{"compound": "HgO", "space_group": "R-3c", "method": "r2SCAN+rVV10", "mean atomic volume [A^3/atom]": 18.4, "measured": "HgO (Imm2): volume = 16.13 Å³/atom (diffraction)"}
{"compound": "monoclinic CsScTiO4", "space_group": "P2_1/m", "method": "r2SCAN+rVV10", "mean atomic volume [A^3/atom]": 16.4}
{"compound": "tetragonal K2PdI6", "space_group": "I4/m", "method": "r2SCAN+rVV10", "mean atomic volume [A^3/atom]": 36.5}
{"compound": "AuScF8", "space_group": "C2/m", "method": "r2SCAN+rVV10", "mean atomic volume [A^3/atom]": 16.7}